formula  space group  case  method  volume [A^3/atom]  lab value
Ba₃Al₂Ge₂  Immm  -  PET-MAD-S 1.6 (machine-learned potential)  31.9  -
InAl₃As₂Sb₂  P3m1  -  r2SCAN  27.4  -
AgC2N3  Pnma  -  r2SCAN  14.6  volume = 14.53 Å³/atom (diffraction)
Ti₄HfSiN₂  P6̄m2  -  vdW-DF3-opt2  13.4  -
MgLa₂GeO₆  R3̄  -  HSE06  11.7  -
Cd₃ZnSeTe₃  P3m1  -  PET-OMat-S (machine-learned potential)  33.0  -
LaPd₄Ag  F4̄3m  -  PET-OMat-S (machine-learned potential)  18.8  -
Fe₂Pd₂Ni₃  C2/m  -  EAM (force field)  12.4  -
Ti4NiRh  P4/mmm  -  PBEsol  14.5  -
Ru₄NiCu₃Al₈  Amm2  -1% (010) biaxial strain  PBEsol  12.8  -
Nb₂Mn₃Rh  P6₃/mmc  -  r2SCAN  13.5  -
Co₄Ga₃Sn  P4/mmm  -  PET-OMat-S (machine-learned potential)  12.9  -
Li₂BaNb₂O₇  I4/mmm  -  PBEsol  11.9  -
stannic selenide  P6₃/mmc  -  r2SCAN+rVV10  24.7  SnSe2 (P-3m1): volume = 25.73 Å³/atom (diffraction)
Ba₂PtCuSb₂  P6̄m2  -  HSEsol  28.7  -
ZrAgZn₂  Fm3̄m  -  N12  16.6  -
Mo₃Ru₃AgAl  Pmm2  -  SOGGA  14.5  -
W2C  Pnma  -  PBEsol  12.3  -
KB₂SbO₆  R3̄  -  HSE06  12.7  KB2SbO6 (Cc): volume = 12.15 Å³/atom (293 K, diffraction)
V4WC4N  R-3m  -  HSEsol  8.8  -
K₂SrZn₂Se₃S  P1  P1 configuration, 44% heteroatomic pairs  SevenNet-0 (machine-learned potential)  28.6  -
ZrNiGe  P4/nmm  10 GPa  optPBE-vdW  15.2  -
HfPd2In  P4/mmm  -1.5% uniaxial strain along [100]  r2SCAN+SOC  18.0  -
C6H16O4P2  P-1  at 2 GPa  rVV10  7.9  C6H16O4P2 (P-1) at ambient pressure: volume = 9.21 Å³/atom (294 K, diffraction)